DFT results

ordered InAs0.25Sb0.75 (P-4m2), neutral In antisite on the Sb site (site 1 of 2), 32-atom supercell by PBE -> calculated energy separation between the highest filled and lowest empty states 0.000 eV
Pb2Sn4S3Se3 (Pm), neutral Sn antisite on the Pb site (next to 4 S and 2 Se), 24-atom supercell by PBEsol -> average nearest-neighbor outward relaxation at the defect site -0.051 Å, largest host-atom relaxation distance 0.103 Å
GaS (gallium monosulfide) (P-6m2), ultrathin sheet, thickness 1 layer by HSE06@PBE -> calculated band gap Eg 3.34 eV [measured: GaS (2H hexagonal, P63/mmc): band gap = 2.7 eV (few layers, 5 layers, spectroscopic imaging ellipsometry)]
ordered Ge0.25Si0.75 (R3m), C incorporated on the Ge sublattice (site 2 of 4), substitution level 1/12 by PBEsol0 -> calculated widest DOS gap near the Fermi level EF 1.685 eV, calculated energy separation between the highest filled and lowest empty states 1.685 eV